Calculated properties

We ran r2SCAN on Sr2IrZn3 (Fmmm, no. 69) and found that its EFG tensor eigenvalue V_zz for Ir is 15.6 ×10²¹ V/m², its asymmetry parameter η of the Ir EFG tensor is 0.36, its Ir NQCC (absolute value) is 307 MHz and its position of the highest-frequency peak in the iridium NQR spectrum is 157 MHz.

When SrPt3Ge2 (P63/mmc) is calculated with r2SCAN, the visible light transmission (VLT) through a 10 nm film is 35 %.

We ran r2SCAN on LaAuGe (P63mc, no. 186) and found that its Au NQCC (absolute value) is 569 MHz and its position of the highest-frequency peak in the gold NQR spectrum is 284 MHz.

When Li3IrO4 (C2/m, no. 12) is calculated with r2SCAN, the EFG tensor eigenvalue V_zz for Ir is 7.04 ×10²¹ V/m², the asymmetry parameter η of the Ir EFG tensor is 0.67, the Ir NQCC (absolute value) is 139 MHz and the position of the highest-frequency peak in the iridium NQR spectrum is 74.4 MHz.

When free holes in CsH5P2O6 (C2/c, no. 15) is calculated with HSE06+SOC (remark: The holes are so heavy that they may hop rather than move in bands, which the calculation assumes), the S at carrier concentration 1e+18 cm⁻³ and T = 900 K is 837 μV K⁻¹, the S at carrier concentration 1e+19 cm⁻³ and T = 900 K is 638 μV K⁻¹, the S at carrier concentration 1e+20 cm⁻³ and T = 900 K is 440 μV K⁻¹ and the S at carrier concentration 1e+21 cm⁻³ and T = 900 K is 240 μV K⁻¹.

When ZrGeTe3Se (Cmc21, no. 36) is calculated with HSE06+SOC, the intrinsic S at 600 K is -10 μV K⁻¹ and the intrinsic S at 900 K is 3 μV K⁻¹.

When Ca3NiCu (P21/m, no. 11) is calculated with r2SCAN, the Cu NQCC (absolute value) is 7.89 MHz and the position of the highest-frequency peak in the copper NQR spectrum is 3.97 MHz.

When a Co-for-Cu substitution in wurtzite-stannite Cu2CdGeSe4 is calculated with HSE06, the ε(+/0) − E_v is 0.88 eV and the E_c − ε(+/0) is 0.06 eV.

When Sr3Ir4Ga4 (I-43m) is calculated with r2SCAN, the Ir NQCC (absolute value) is 317 MHz and the position of the highest-frequency peak in the iridium NQR spectrum is 158 MHz.

We ran r2SCAN+SOC on Fe6GeB2 (Immm, no. 71) and found that its magnetic anisotropy energy density is 0.13 MJ/m³, its magnetic anisotropy field H_K is 0.18 T and its theoretical maximum energy product is 231 kJ/m³.

We ran r2SCAN+rVV10 on Cu2VS4 (P-42m) and found that its nearest-neighbour bond length d(V–S) is 2.17 Å and its nearest-neighbour bond length d(Cu–S) is 2.26 Å.

When KTiS2 (R-3m) is calculated with r2SCAN+SOC, the m_L(Ti) with spins along the a direction is -0.019 Bohr magnetons.

When EuPb (P4/mmm, no. 123) is calculated with PBEsol, the plasma frequency per spin channel is 2.6 eV, the Fermi-level DOS for each spin direction is 0.41 per eV per atom, the spin-resolved e–ph coupling parameter, either spin is 0.35 and the transport electron-phonon coupling constant for each spin channel is 0.51.

We ran r2SCAN with HSE06 band edges on a Mn-for-Ba substitution in cubic BaF2 (growth conditions most conducive to defect formation) and found that its defect formation energy at mid-gap is 1.28 eV.

When CoPO4 (Pna21) is calculated with r2SCAN+U, the √⟨u²⟩ per Cartesian component for Co at 0 K is 0.048 Å, the √⟨u²⟩ per Cartesian component for P at 0 K is 0.048 Å and the √⟨u²⟩ per Cartesian component for O at 0 K is 0.068 Å.

We ran r2SCAN on Ce2(CN2)NCl (Cmmm, no. 65) (600 K) and found that its frequency ω at which the normalized cumulative κ_L of 100 nm grains reaches 90% is 189 cm^-1.

Experiment gives HgIn2S4 (Fd-3m) a band gap of 1.64 eV (300 K, optical transmission). We ran GLLB-SC on HgIn2S4 (Fd-3m) (on the r2SCAN structure) and found that its theoretical E_g is 1.25 eV.

We ran r2SCAN on CaZnO2 (Pna21, no. 33) and found that its √⟨u²⟩ per Cartesian component for Ca at 298 K is 0.112 Å, its √⟨u²⟩ per Cartesian component for Zn at 298 K is 0.097 Å and its √⟨u²⟩ per Cartesian component for O at 298 K is 0.107 Å.

When Sr2RuZn6 (P-3m1) is calculated with r2SCAN, the elastic constant C14 is 7.3 GPa.

We ran r2SCAN on CsMn(CN)3 (Fm-3m, no. 225) (600 K) and found that its phonon frequency below which 90% of the heat is carried is 347 cm^-1.

We ran r2SCAN+SOC on SrMg5Sb4 (P-3m1) (remark: The undoped crystal's own electrons and holes change the coefficient by 10 μV/K or more up to 10¹⁸ per cm³ at 600 K and up to 10¹⁹ at 900 K, and the second set's often at heavier doping and lower temperature too. Those values hang on the gap, and on giving electrons and holes the same relaxation time. r2SCAN usually makes a gap too narrow. HSE06 gives these bands a gap of 0.71 eV) and found that its undoped Seebeck coefficient α at room temperature (scattering rate ∝ DOS) is 803 μV K⁻¹.

When Ca5Si2Bi2 (Cmce, no. 64) is calculated with r2SCAN+rVV10, the E_hull is 104 meV atom⁻¹, the atomisation energy per atom is 3.63 eV/atom, the DOS at E_F is 0.48 per eV per atom, the bare Sommerfeld coefficient is 10.08 mJ/(mol K²), the mass per unit volume is 4.32 g cm⁻³ and the spin-orbit-corrected formation energy per atom is -0.762 eV/atom.

When the Ti 2p core level of TiRu7O16 (Immm) (reference: titanium, in space group 194) is calculated with r2SCAN, the chemical shift of the core level is 1.86 eV and the final-state contribution to the CLS is 0.42 eV.

We ran r2SCAN on MgHf2Pt2 (P4/mbm) and found that its EFG tensor eigenvalue V_zz for Hf is 18.5 ×10²¹ V/m² and its asymmetry parameter η of the Hf EFG tensor is 0.60.